DFT results

SnSiC4N8 (P-43m) by HSE06 => V/N 24.0 Å³/atom
Co4Fe (#87) by PET-OMat-S (machine-learned potential) => V/N 11.2 Å³/atom
S10Sn4Zr (#12) by rVV10 => V/N 23.6 Å³/atom
Al2B2BaO7 (#155) by PBEsol => V/N 14.8 Å³/atom
Hg3Mg6SeS5Te3 (P31m) by PBEsol => V/N 26.9 Å³/atom
Bi3C2PbSc8 (#38) by PET-OMat-S (machine-learned potential) => V/N 22.1 Å³/atom
BGa2InP4 (#6) by PBEsol => V/N 18.8 Å³/atom
MgSc5Ir4 (P4/mmm) by PBEsol => V/N 17.9 Å³/atom
LiO2Sb (#11) by SevenNet-l3i5 (machine-learned potential) => V/N 17.1 Å³/atom
Pd3Ta (#194) by PBEsol => V/N 15.0 Å³/atom; vs experiment: Pd3Ta (I4/mmm): volume 15.01 Å³/atom (diffraction)
As2BiSbSr4Zn2 (#8) by PBEsol => V/N 29.6 Å³/atom
N2Zr3 (#167) by r2SCAN => V/N 14.5 Å³/atom
Pd (#166) by PET-OMat-S (machine-learned potential) => V/N 15.4 Å³/atom; vs experiment: Pd (Fm-3m): volume 14.71 Å³/atom (diffraction)
Ta6Nb (C2/m) by SevenNet-l3i5 (machine-learned potential) => V/N 18.3 Å³/atom
Cu4Pt3 (#146) by PBEsol => V/N 13.1 Å³/atom
DyIn5PdY2 (#38) by PBEsol => V/N 23.4 Å³/atom
ordered CdS0.6Se0.4 (#71) by r2SCAN => V/N 21.3 Å³/atom
Ag3AuHf4Zr8 (#139) by r2SCAN => V/N 21.3 Å³/atom
GeOsSc (#189) by r2SCAN => V/N 16.1 Å³/atom
In5Te4Tl3 (#156) by PET-OMAD-S (machine-learned potential) => V/N 31.1 Å³/atom
NbTaV5 (#2) by HSE06 => V/N 14.6 Å³/atom
OS5W2 (#139) by r2SCAN => V/N 22.9 Å³/atom
AuV5 (#10) by HISS+SOC => V/N 13.5 Å³/atom
SiTaTi (#129) by PET-MAD-S 1.6 (machine-learned potential) => V/N 15.5 Å³/atom